| Compound | Symmetry | System | Functional | Result | lab value |
|---|---|---|---|---|---|
| yttrium magnesium nitride Y2MgN | Cmcm | - | r²SCAN | maximum local moment m_max 0.09 μB; magnetisation μ0M 0.00 T; magnitude of the spin polarisation of the Fermi-level density of states 0.00 % | - |
| platinum germanide Pt2Ge3 | P-4c2 | - | r²SCAN | density 11.65 g/cm3; E_hull (compound itself excluded from the hull) 337 meV atom⁻¹; cohesive energy of the solid 4.67 eV/atom; density of states at the Fermi level 0.44 per eV per atom | - |
| BaMg3GeN4 | Cm | - | r²SCAN | net magnetic moment μ 0.00 μB/atom | - |
| PrTl2 intermetallic | Cmmm | (010) surface plane | r²SCAN | electron work function 3.21 eV | - |
| Mn2AgZn9 intermetallic | P4/mmm | - | r²SCAN | bulk elastic modulus 97 GPa | - |
| PdTe5 | P2/m | - | r²SCAN | second-largest principal plasma energy ħω_p as a fraction of the largest 0.97; fraction of incident solar radiation absorbed by a flat surface 29 %; luminous transmittance in daylight (10 nm film) 22 %; plasmonic figure of merit −ε′/ε″ at 633 nm 0.71; reflectance at 633 nm 73 %; polarised reflectance contrast ΔR at 633 nm 23 points | - |
| thallium copper selenide TlCu2Se2 | I4/mmm | - | r²SCAN+rVV10 | density 7.86 g/cm3; E_hull (compound itself excluded from the hull) -48 meV atom⁻¹; cohesive energy of the solid 3.52 eV/atom; density of states at the Fermi level 0.43 per eV per atom | - |
| SrCaZn intermetallic | Pnma | - | r²SCAN | density 2.91 g/cm3; E_hull (compound itself excluded from the hull) 22 meV atom⁻¹; cohesive energy of the solid 1.93 eV/atom; density of states at the Fermi level 1.03 per eV per atom | - |
| orthorhombic perovskite strontium zirconium oxide (010) surface | Pnma | - | r²SCAN+rVV10 | surface formation energy 1.44 J/m² | - |
| scandium(III) sulfate | R-3 | - | HSE | computed lowest direct bandgap 6.71 eV | - |
| hafnium titanium nitride Hf4TiN4 | I4/m | - | r²SCAN | density 12.14 g/cm3; E_hull (compound itself excluded from the hull) 52 meV atom⁻¹; cohesive energy of the solid 7.24 eV/atom; density of states at the Fermi level 0.38 per eV per atom | - |
| rhodium sulfide Rh3S8 | R-3 | - | r²SCAN | density 5.11 g/cm3; E_hull (compound itself excluded from the hull) -27 meV atom⁻¹; cohesive energy of the solid 4.12 eV/atom; density of states at the Fermi level 0.41 per eV per atom | - |
| bismuth tungsten oxide Bi2W3O12 | P21/c | - | HSE | net magnetic moment μ 0.00 μB/atom | - |
| platinum gallium germanide PtGaGe | Pnma | - | r²SCAN | density 11.22 g/cm3; E_hull (compound itself excluded from the hull) 201 meV atom⁻¹; cohesive energy of the solid 4.42 eV/atom; density of states at the Fermi level 0.40 per eV per atom | - |
| Ba5SbI4 (110) surface | I4/m | - | r²SCAN | surface formation energy 0.28 J/m² | - |
| barium tin sulfide BaSnS3 | Pnma | - | strained cells' levels (r²SCAN, without spin-orbit coupling) | hole deformation potential Ξh 1.7 eV | - |
| barium zinc oxide BaZn2O3 | Cmc21 | - | GGA-PBEsol | ΔEf -1.89 eV/atom | - |
| Mg3TiNi2 | Fd-3m | - | r²SCAN | net magnetic moment μ 0.00 μB/atom | - |
| Y5Mg4Ru4 intermetallic | I4/m | - | r²SCAN | V/N 21.3 Å³ per atom | - |
| rubidium sodium manganese fluoride Rb2NaMnF6 | I4/mmm | - | HSE | computed band gap 3.56 eV | - |
| Y3Pd2Au3 intermetallic | P4/mmm | - | r²SCAN | bulk elastic modulus 105 GPa | - |
| double perovskite NiMnSc2O6 | - | - | r²SCAN | phonon MFP at 50% of cumulative κL at 300 K from the Boltzmann transport equation with r2SCAN 21.9 nm; relative weight of four-phonon processes in the scattering of heat-conducting phonons at 300 K (r2SCAN Boltzmann transport) 15.5 % | - |
| rhombohedral lanthanum tungsten nitride | - | - | r²SCAN | computed band gap 1.47 eV | band gap 1.2 eV (powder) |
| NiAs-type NiBi | P63/mmc | - | GGA-PBEsol | net magnetic moment μ 0.00 μB/atom | - |
| bismuth niobate (100) surface | Pnna | - | r²SCAN | surface formation energy 0.80 J/m² | - |
| rubidium palladium oxide Rb2PdO2 | Immm | - | Boltzmann equation in r²SCAN | ratio of coherence conductivity κc to total lattice thermal conductivity κL at 300 K (BTE with the r2SCAN functional) 3.60 %; max/min LTC anisotropy at 300 K (DFT-r2SCAN + BTE) 10.05; smallest principal value of the lattice thermal conductivity tensor at 300 K from the Boltzmann transport equation with r²SCAN 1.17 W/m-K; r2SCAN Boltzmann-equation mean phonon linewidth relative to frequency at 300 K 3.03 %; r²SCAN-calculated mean κph at 300 K 5.06 W/m-K | - |
| magnesia | - | - | r²SCAN | electronic part of the relative permittivity at the r²SCAN level 3.00 | electronic permittivity 2.95 (square of refractive index) |
| ordered CuAlTe1.5Se0.5 | C2 | - | AMSET without the carriers' screening of phonons (r²SCAN's bands fitted to HSE06's, with spin-orbit coupling) | polar optical phonon (POP) fraction of intrinsic hole scattering at 600 K 95 %; AMSET peak σS² along the most favorable axis divided by σS² along the least favorable axis at equal p-type doping and 600 K 1.1; (S²σ)_max for hole doping along the highest-PF axis (AMSET, T = 600 K) 21.8 μW/(cm K²); AMSET electrical conductivity at 600 K for a hole concentration of 10¹⁹ cm⁻³ 57 S/cm; hole mobility at p = 10¹⁹ cm⁻³ and 600 K (AMSET) 35 cm² V⁻¹ s⁻¹ | - |
| calcium gallium germanide CaGaGe | P63/mmc | (10-14) surface plane | r²SCAN | surface formation energy 0.68 J/m² | - |
| Cu2HgSnTe2Se2 | C2 | - | r²SCAN+rVV10 | bulk elastic modulus 57 GPa | - |
| Sc5AsSe5 | C2/m | - | r²SCAN | r2SCAN electron-phonon resistivity at 300 K in the lowest-resistivity direction 25.18 uOhm cm | - |
| Al2TeS2 | I41md | - | DD-RSH-CAM with spin-orbit coupling | computed DD-RSH-CAM minimum direct gap minus fundamental gap 0.04 eV | - |